r2SCAN with independent particles and HSE06's gap gives Al2SiTe in I-42d, tetragonal (gap: HSE06, wavelength: 589, thickness: 500) a spread of the onset of absorption between polarisations of 0.05 eV, an absorption coefficient at 589 nm of 0.03 per μm, a limiting solar efficiency of a film 500 nm thick of 8.1 % and an electronic permittivity by independent particles of 9.39.
DFT (r2SCAN) predicts that the (010) surface of Sc3Se4 in Cmmm, orthorhombic has a surface energy of 0.53 J/m².
PBEsol, for the best-conducting or the mean polarisation predicts that TiScAs in P4/nmm, tetragonal (wavelength: 633, thickness: 10) (remark: above a zero of ε1 at 0.94 eV that is too damped to count) has an energy of the lowest plasmon for the best-conducting or the mean polarisation of 17.51 eV.
In the lab, Mn3GeC (I4/mcm) shows a volume of 11.68 Å³/atom (diffraction). DFT (r2SCAN) predicts that Mn3GeC in Pm-3m has a volume of 10.7 Å³ per atom.
DFT (r2SCAN) predicts that AuMg2 in P4/mmm, tetragonal has a plasma energy in r2SCAN of 7.25 eV, a resistivity at 300 K of a square wire 8 nm wide in r2SCAN of 18.4 μΩ cm, a phonon-limited resistivity at 77 K by Ziman's formula in r2SCAN of 1.64 μΩ cm, a Drude lifetime of the electrons at 300 K in r2SCAN of 11.9 fs, a rise of the phonon-limited resistivity with temperature at 300 K in r2SCAN of 0.349 % per K and a ratio of the highest to the lowest resistivity by direction of 1.30.
DFT (r2SCAN) gives TmMg3Au2 in P21/c (no spin) a formation energy of -0.63 eV per atom.
HSE06, on the structure from r2SCAN+rVV10, of the electrons alone, at long wavelengths gives ordered ZnTe0.5S0.5 in I-42d, tetragonal a birefringence in HSE06 of 0.016 and a refractive index in HSE06 of 2.525.
r2SCANh predicts that Ni4SrO8 in R-3m, rhombohedral has a computed least direct gap of 1.20 eV, a density of 4.56 g/cm³ and an energy above competing phases of 37 meV/atom.
r2SCAN+DMFT at 600 K with a fixed double counting gives ordered Mg1.5Zn0.5Ni in Fd-3m, cubic (remark: with mostly assumed scattering) a paramagnet's electronic thermal conductivity at 600 K by DMFT of 52.5 W/(m K).
isotropic Eliashberg theory in PBEsol, with spin-orbit coupling gives LiSb2Te4 in R-3m, rhombohedral a superconducting temperature by isotropic Eliashberg theory, with spin-orbit coupling of 0.4 K.
r2SCAN+rVV10 predicts that HoPrTe2 in R3m, rhombohedral (remark: 4f levels left out) has a computed band gap of 0.00 eV.
hybrid DFT (HSE06) predicts that Ho3NTe3 in Pnma, orthorhombic has a density of 7.32 g/cm³ and an energy above competing phases of 41 meV/atom.